DFT results

* Cu3Au-type Ni3Sn, +0.8% uniaxial strain along [001]: HSE06 computed band-gap energy 0.00 eV [measured: unstrained Ni3Sn (P63/mmc): band gap = 0 eV (a metal, no gap)]
* CsIrS2 (space group #160): LDA volume per atom 21.1 A^3/atom
* Hf2SnS3Se3 (space group #156), -3% biaxial strain in the (0001) plane: B3LYP+SOC computed smallest direct gap 1.903 eV
* LaCuGe3 (space group #107): PET-OMat-S (machine-learned potential) volume per atom 20.0 A^3/atom
* Mg3BN3 (magnesium boron nitride) (space group #123), +3% biaxial strain in the (001) plane: HSE06 computed smallest direct gap 1.303 eV, ΔE vs. the undeformed cell 15.78 meV/atom, mean in-plane stress σ∥ (positive = tensile) 7.413 GPa
* cobalt triantimonide skutterudite, at 0.5 GPa: PBEsol frequency of the lowest Γ-point optical mode (negative values denote imaginary frequencies) 78.83 cm⁻¹, κl,avg (300 K) 11.61 W/m-K, mean phonon thermal conductivity κph at 300 K, excluding phonon-isotope scattering 11.75 W/m-K [measured: CoSb3 (skutterudite, Im-3): thermal conductivity = 0.052 W/(cm K) (2.2e+17 carriers per cm³, 298 K, undoped, n-type)]
* HgCu3O2 (space group #3): r²SCAN frequency of the lowest Γ-point optical mode (negative values denote imaginary frequencies) 31.28 cm⁻¹
* Al2HfN2 (space group #166): rVV10 computed band-gap energy 0.00 eV
* Cd2PbSiPAs3 (space group #1): r²SCAN highest phonon frequency at q = 0 for the cell used in the calculation 431.8 cm⁻¹
* Nb5V (space group C2/m): PBEsol frequency of the lowest Γ-point optical mode (negative values denote imaginary frequencies) 119.1 cm⁻¹
* LiCuIn2Te4 (space group #121): r²SCAN+D3(BJ)-ATM volume per atom 31.1 A^3/atom
* NiCo3 (space group Pm-3m): WC net magnetic moment μ 1.40 Bohr magnetons per atom
* ordered Sn3.5Si2.5C (space group #160): r²SCAN E_f 0.57 eV atom⁻¹
* Ti3WAl4 (space group #12): r²SCAN E_f -0.36 eV atom⁻¹
* InAl3As2SbP (space group #6), on the lattice of InGa3As2SbP: PET-MAD-S 1.6 (machine-learned potential) frequency of the lowest Γ-point optical mode (negative values denote imaginary frequencies) 44.82 cm⁻¹
* Pt8Cu (space group #139): vdW-DF3-opt1 E_f -0.04 eV atom⁻¹
* BaPtAl3 (space group #107): optPBE-vdW frequency of the lowest Γ-point optical mode (negative values denote imaginary frequencies) 81.71 cm⁻¹
* ScInAuAl (space group #47): HSE06 E_f -0.51 eV atom⁻¹
* Al2SSeTe (space group #8): PET-OMat-S+D3(BJ) (machine-learned potential) (remark: without LO-TO splitting) ω_max(Γ) 411 cm⁻¹
* Cu2HgZrSe2Te2 (space group #42): LDA volume per atom 26.0 A^3/atom
* MgYIn2O (space group #123): BEEF-vdW electronic density of states near the Fermi level (within about 0.4 eV) 0.546 states/eV per atom, highest phonon frequency at q = 0 for the cell used in the calculation 494.8 cm⁻¹
* Ca2Zn3O5 (space group #160): rVV10 (remark: doubtful: it includes the strain energy of another functional's geometry) E_f -2.08 eV atom⁻¹
* BeZnTe2 (space group P-4m2), +1.6% uniaxial strain along [110], other dimensions held: PBEsol frequency of the lowest Γ-point optical mode (negative values denote imaginary frequencies) 71.89 cm⁻¹, direction-averaged optical dielectric constant 8.231, static refractive index n(0) averaged over directions 2.869
* ScSbCr2O6 (space group #146): r²SCAN (remark: not the ground state; doubtful) electron band mass 1.89 m_0